Compound & Space group & Case & Method & Remark & Result & lab value \\
\hline
AlLu3O6 & R-3, no. 148 & - & r²SCAN+rVV10 & - & calculated energy band gap 4.89 eV & - \\
TlYTe4 & P4/nbm & (001) surface & r2SCAN & may be polar & specific surface energy 0.33 J/m^2 & - \\
GeSbTe3 & R-3 & - & a fit to the RPA's screening (on r²SCAN's bands) & - & inverse screening length μ 1.15 Å⁻¹ & - \\
Cd8Mg3PbTe16Zn4 & I-4, no. 82 & - & HSEsol & - & calculated energy band gap 1.14 eV & - \\
C2La2N4O & C2/c, no. 15 & - & HSE06 & - & calculated lowest direct bandgap 4.75 eV; calculated energy gap including spin-orbit interaction 4.53 eV & - \\
Nb3SSe3 & P63/m, no. 176 & - & r2SCAN & - & shear modulus 51 GPa; Young's modulus of elasticity 128 GPa & - \\
B2 InY & - & - & r2SCAN & - & calculated density 6.39 g/cc; energy relative to competing phases 18 meV atom⁻¹; cohesive energy E_c 3.87 eV per atom; DOS(E_F) 0.46 per eV per atom & - \\
Mg8SrTe12Zn3 & P1, no. 1 & - & r²SCAN+rVV10 & - & magnetic moment 0.00 μ_B/atom & - \\
(001) BaCu9Sn4 surface & I4/mcm, no. 140 & - & r2SCAN & - & r2SCAN-calculated fluorine adsorption energy ΔE_F -1.219 eV & - \\
LaSbO4 & P21/c & (100) surface & r2SCAN & - & specific surface energy 0.90 J/m^2 & - \\
scheelite-type CaMoO4 & I41/a & - & a search for surface states (r²SCAN) & - & calculated intrusion of empty surface bands into the bulk gap 0.01 eV; calculated intrusion of filled surface bands into the bulk gap 0.05 eV; calculated total in-gap energy width of surface states 0.06 eV & - \\
Li3Cd3Sn & P63/m & - & r2SCAN & - & V/N 19.5 Å^3/atom & - \\
Ca8Fe6O48PbSi16Zn & C2, no. 5 & - & r²SCAN+U & - & bulk modulus 110 GPa & - \\
Sr7Mg16PtP16 & Cm & - & r²SCANh & - & magnetic moment 0.00 μ_B/atom & - \\
(210) CaLiSb surface & Pnma, no. 62 & - & r²SCAN+rVV10 & - & ionization energy 4.32 eV & - \\
yttrium indate (YInO3) & R-3, no. 148 & - & HSE06 & - & calculated lowest direct bandgap 4.91 eV; calculated energy gap including spin-orbit interaction 4.61 eV & YInO3 (P63cm): band gap = 3.8 eV (powder, diffuse reflectance edge) \\